DFT results

Calculations on AlGaBP$_3$ [No. 44] (on the lattice of InAlBP3) with BLYP yield a calculated minimum direct energy gap of 1.228 eV.

Calculations on GaAu$_2$Mg [No. 225] (+1.6% biaxial strain in the (001) plane) with DFT (r2SCAN) yield a density of 11.96 g/cc, a mean nearest-neighbour (NN) spacing of 2.803 Å, a shortest center-to-vertex distance in the Mg coordination polyhedron of 2.803 Å, a longest Mg–X distance (X = first-shell neighbor) of 2.803 Å and a strain perpendicular to the (001) plane of -3.246 %.

Calculations on Au$_2$BaGe [No. 194] with HISS yield an average volume per atom of 26.0 A^3/atom.

Calculations on Mg4PtCu3 [P4/mmm] with LAK (remark: doubtful: it includes the strain energy of another functional's geometry) yield a ΔH$_f$ of -0.30 eV/atom.

With AM05, we obtain for tiemannite (HgSe) a calculated electronic band gap of 0.00 eV. Measurements on it find a band gap of 0.0 eV (zero-gap material).

With r2SCAN+rVV10, we obtain for Hf5TaNbC3 [P3m1] a density of states within about 0.2 eV of the Fermi energy of 0.521 states/eV per atom.

Calculations on C$_6$H$_{10}$N$_2$O$_4$ [No. 72] (at 8 GPa) with rVV10 yield a direction-averaged hole mass m$_h$ (harmonic mean) of 6.177 mₑ.

Calculations on InLiCs$_2$Cl$_6$ [No. 225] (on the lattice of Cs2LiFeCl6) with WC yield a calculated minimum direct energy gap of 2.856 eV.

With SCAN+rVV10, we obtain for Cd$_3$ZnSeTe$_3$ [No. 160] (remark: doubtful: it includes the strain energy of another functional's geometry) a ΔH$_f$ of -0.45 eV/atom.

Calculations on TlOsBr$_6$ [No. 166] (+1.5% uniaxial strain along [11-20], other dimensions held) with DFT (PBEsol) yield a calculated electronic band gap of 0.41 eV.

Calculations on Si$_5$C$_2$Sn$_3$ [No. 8] (at 10 GPa) with DFT (r2SCAN) yield a density of states within about 0.2 eV of the Fermi energy of 0.169 states/eV per atom.

With r2SCAN+D3(BJ), we obtain for PdHF6 [C2/m] (+1.5% biaxial strain in the (001) plane) (remark: doubtful: the average over energy may be far from the value at the Fermi level itself, and can even change the other way) a density of states within about 0.2 eV of the Fermi energy of 0.663 states/eV per atom.

Calculations on WY$_6$S$_{12}$ [No. 148] (-0.8% biaxial strain in the (0001) plane) with DFT (PBEsol) yield an average volume per atom of 22.1 A^3/atom.

With optB88-vdW, we obtain for AlBNP [No. 156] a density of states within about 0.4 eV of the Fermi energy of 0.147 states/eV per atom.

Calculations on WKCsBr$_6$ [No. 216] with DFT (r2SCAN) (remark: doubtful: a missing or small moment may come from starting with too little spin, or none) yield a density of states within about 0.2 eV of the Fermi energy of 1.270 states/eV per atom.

With hybrid DFT (HSE06), we obtain for ZnInGaSe3Te [P1] (+2.4% uniaxial strain along [100]) a longest Se–X distance (X = first-shell neighbor) of 2.618 Å and a mean transverse strain ε$_{trans}$ of -0.738 %.

Calculations on WNb$_2$Si$_3$C$_6$ [No. 156] (+6.75% shear strain between [11-20] and [0001]) with hybrid DFT (HSE06) (remark: doubtful: the average over energy may be far from the value at the Fermi level itself, and can even change the other way) yield a density of states within about 0.4 eV of the Fermi energy of 0.253 states/eV per atom.

Calculations on Fe3In4 [C2/m] with PET-OMat-S (machine-learned potential) yield a bulk elastic modulus of 54 GPa.

Calculations on MoWNbTa [No. 129] with DFT (PBEsol) yield a density of states within about 0.4 eV of the Fermi energy of 0.698 states/eV per atom and a configurational energy (F-43m ordering taken as zero) of -2.857 meV atom⁻¹.

Calculations on beta-MoGe2 [I4/mmm] (+1.2% biaxial strain in the (100) plane) with WC yield a calculated electronic band gap of 0.00 eV. Measurements on unstrained MoGe2 (phase not stated) find a band gap of 0 eV (metallic, no gap).

Calculations on gamma-InSe with DFT (r2SCAN) yield a calculated electronic band gap of 0.88 eV. In experiments on it, the band gap is 1.26 eV (300 K, Photoluminescence).

Calculations on L12 TiCo3 [Pm-3m] (+3% biaxial strain in the (110) plane, other dimensions held) with DFT (PBEsol) yield a Fermi velocity averaged over the Fermi surface of 2.295 10⁵ m/s, an electron spin polarization in an energy window around E$_F$ of -77.02 %, a largest single-site spin moment (m$_{max}$) of 1.145 Bohr magnetons, an E$_{strained}$ − E$_{unstrained}$ of 25.37 meV atom⁻¹ and an average in-plane stress (tensile positive) of 12.92 GPa.

Calculations on SbN$_2$F$_5$ [No. 71] with RPA@r2SCAN yield a ΔH$_f$ of -1.69 eV/atom.

With DFT (LDA), we obtain for HgAu$_2$SiS$_3$Se [No. 8] an average volume per atom of 21.3 A^3/atom.

Calculations on Cd$_3$STe$_2$ [No. 44] with EV93 yield a direction-averaged hole mass m$_h$ (harmonic mean) of 0.284 mₑ.

With rSCAN, we obtain for rock salt VN (at 16 GPa) a density of states within about 0.2 eV of the Fermi energy of 0.752 states/eV per atom and a Fermi velocity averaged over the Fermi surface of 4.743 10⁵ m/s.

With DFT (PBEsol), we obtain for HgTe [No. 194] an a-axis length of 4.856 Å, a unit cell dimension c of 6.612 Å, a density of 8.072 g/cc and a mean nearest-neighbour (NN) spacing of 2.804 Å. Experiment gives HgTe (F-43m) a density of 8.17 g/cm³.

With DFT (PBEsol), we obtain for InHg$_2$AgS$_4$ [No. 8] an average volume per atom of 24.7 A^3/atom.

Calculations on MnIn$_3$Mg$_2$S$_8$ [No. 166] with DFT (r2SCAN) yield an a-axis length of 7.582 Å, a unit cell dimension c of 18.33 Å, a density of 3.847 g/cc, a mean nearest-neighbour (NN) spacing of 2.489 Å, a shortest center-to-vertex distance in the S coordination polyhedron of 2.435 Å and a longest S–X distance (X = first-shell neighbor) of 2.623 Å.

Calculations on NiPtIr$_2$ [No. 119] with WC yield a calculated electronic band gap of 0.00 eV.

Calculations on stannite ZnCu$_2$GeS$_4$ [No. 121] with DFT (r2SCAN) yield a calculated minimum direct energy gap of 0.792 eV. As measured, it has a band gap of 2.25 eV (stannite, 300 K, direct).

Calculations on C15 Ni$_2$Y with hybrid DFT (HSE06) yield a density of states within about 0.2 eV of the Fermi energy of 0.292 states/eV per atom.